DFT results

| crystal | space group | case | functional | remark | result | experiment |
|---|---|---|---|---|---|---|
| SrGaSb | P3m1 | - | PET-OMat-S+D3(BJ) (machine-learned potential) | - | elastic stiffness constant C$_{44}$ 30.90 GPa; Poisson's ratio (Voigt–Reuss–Hill average) 0.308; aggregate compressional wave velocity V$_{P}$ 3.435 km/s; isotropic aggregate V$_{S}$ 1.808 km/s; Debye temperature from elastic constants 196.6 K | - |
| ZnAl2Se4 | I-4 | - | DFT (PBEsol) | - | Voigt–Reuss–Hill shear modulus 25.66 GPa; Young's modulus E in the Hill approximation 64.14 GPa; elastic stiffness constant C$_{11}$ 62.66 GPa; elastic stiffness constant C$_{12}$ 30.16 GPa; elastic stiffness constant C$_{13}$ 33.45 GPa; elastic stiffness constant C$_{33}$ 65.09 GPa | - |
| BaIr2Sb2 | I4/mmm | - | PET-OMat-S (machine-learned potential) | without LO-TO splitting | highest optical phonon frequency at Γ 198 cm^-1 | - |
| Ge$_{3}$Sc$_{2}$Se$_{2}$Te$_{4}$ | R3m | - | r2SCAN+rVV10 | - | lowest zone-center optical phonon frequency (negative if imaginary) 25.26 cm^-1 | - |
| MnCoNi$_{4}$ | Pmm2 | at 5 GPa | DFT (PBEsol) | - | lowest zone-center optical phonon frequency (negative if imaginary) 110.0 cm^-1 | - |
| Ni$_{5}$SbTe$_{2}$ | I4/mmm | - | vdW-DF-cx | doubtful: it includes the strain energy of another functional's geometry | heat of formation -0.21 eV atom⁻¹ | - |
| LaAuO$_{3}$ | Ama2 | - | HSE06 hybrid DFT | without LO-TO splitting | highest optical phonon frequency at Γ 682 cm^-1 | - |
| HfTiMo$_{2}$ | P4/mmm | - | PBEsol+DMFT | - | largest screened d-shell local moment in the paramagnetic phase 0.220 μ_B; highest instantaneous on-site magnetic moment of the d electrons 1.796 μ_B; quasiparticle mass enhancement factor m*/m$_{b}$ 1.144 | - |
| LaCu$_{2}$Al | R$\bar{3}$m | - | LAK | - | volume 20.8 Å^3/atom | - |
| Sr$_{4}$CdSnP$_{2}$As$_{2}$ | Pm | - | optB88-vdW | - | effective mass of electrons 0.29 mₑ | - |
| L12 HfPt$_{3}$ | Pm$\bar{3}$m | -0.75% biaxial strain in the (001) plane | r2SCAN meta-GGA | - | calculated E$_{g}$ 0.00 eV | - |
| Ba$_{3}$HfZr$_{2}$O$_{9}$ | P$\bar{3}$m1 | - | DFT (PBEsol) | - | lowest zone-center optical phonon frequency (negative if imaginary) 83.29 cm^-1; average high-frequency dielectric constant 4.878; isotropically averaged refractive index n(λ → ∞) 2.209; signed birefringence (n$_{ε}$ − n$_{ω}$) 0.000 | - |
| L1₁-ordered PtCu | - | at 3 GPa | DFT-LDA | - | volume 12.9 Å^3/atom | - |
| La$_{2}$Cr$_{4}$Si$_{3}$GeC$_{2}$ | I4mm | - | MACE-MPA-0 (machine-learned potential) | - | compression modulus 136 GPa | - |
| IrRuCu$_{2}$Al$_{4}$ | P3m1 | - | SOGGA | - | volume 14.3 Å^3/atom | - |
| GeSi$_{6}$C | P$\bar{4}$2m | - | DFT (PBEsol) | - | volume 17.4 Å^3/atom | - |
| ZnMoO$_{4}$ | P2/c | - | DFT (PBEsol) | - | lattice parameter a 4.664 Å; unit-cell edge length b 5.723 Å; cell length c 4.863 Å; density ρ 5.766 g/cm3; average nearest-neighbor distance ⟨d$_{NN}$⟩ 1.854 Å; lattice parameter β (conventional cell) 90.17 ° | a = 4.698, b = 5.738, c = 4.896 Å (single crystal, 293 K, single-crystal X-ray diffraction, on the paper's own axes); ZnMoO4 (P-1): density = 4.34 g/cm³ |
| Cd$_{4}$SnSe$_{5}$ | I4/mmm | -2% uniaxial strain along [110] | HISS | - | volume 23.3 Å^3/atom | - |
| Sn$_{2}$BiSbSe$_{5}$ | Cm | - | MS-B86bl | - | heat of formation -0.26 eV atom⁻¹ | - |
| Rb$_{2}$ZrClI$_{3}$Br$_{2}$ | Cm | +3% uniaxial strain along [001] | HISS | - | calculated smallest direct gap 3.383 eV; E$_{strain}$ 1.260 meV per atom; uniaxial stress (tension positive) 0.317 GPa | - |
| PdMgF$_{6}$ | R$\bar{3}$ | on the lattice of PdZnF6 | r2SCAN meta-GGA | without LO-TO splitting | highest optical phonon frequency at Γ 605 cm^-1 | - |
| LiYPtPb | F$\bar{4}$3m | - | DFT-LDA | - | effective mass of electrons 0.35 mₑ | - |
| Nb$_{8}$Sn | Fmmm | - | SevenNet-l3i5 (machine-learned potential) | - | lowest zone-center optical phonon frequency (negative if imaginary) 61.90 cm^-1 | - |
| PdTe$_{5}$ | P2/m | - | WC | - | DOS near E$_{F}$ (about ±0.2 eV) 0.438 states/eV per atom | - |